Computed values

According to DFT (PBE), monoclinic ordered Hg0.5Zn0.5S [Cm] has a bulk modulus B of 59 GPa.
When AlSb (zincblende, F-43m) is measured, the electron affinity is 3.64 eV (300 K). At the DFT (PBEsol) level, the (10-10) face of wurtzite AlSb (thickness t = 3.8 Å) shows an electron affinity (EA) of 3.42 eV.
At the MACE-MPA-0 (machine-learned potential) level, the (11-20) face of trigonal ZrCaO3 [P3m1] (thickness t = 5.3 Å) shows a surface energy σ of 1.00 J/m².
According to DFT (PBEsol), the (010) surface of CdZn3O4 [Cm] (8.3 Å film) has an electron affinity (EA) of 4.94 eV.
In experiments on bulk Ta2O5 (Amm2), the band gap is 4.0 eV (powder, diffuse reflectance). At the GLLB-SC level, the (010) surface of Ta2O5 [Cmmm] (6.5 Å film) shows a theoretical E_g (direct) of 4.980 eV.
At the DFT (PBEsol) level, tetragonal PbSnSe2 [P4/mmm] shows a ρ_calc of 7.381 g/cm³, a mean nearest-neighbour distance of 3.007 angstrom, an average nearest-neighbor distance around Pb (CN = 6) of 3.008 angstrom and an average nearest-neighbor distance around Sn (CN = 6) of 3.008 angstrom.
According to DFT (PBE), orthorhombic ordered Ga0.5Al0.5Sb0.5As0.5 [I212121] has a volume per atom of 26.7 Å³/atom.
According to DFT (PBE), Heusler SnNi2Li has a density of states N(E) averaged over approximately E_F ± 0.2 eV of 0.636 states/eV per atom and a mean Fermi velocity ⟨v_F⟩ of 5.216 10⁵ m/s.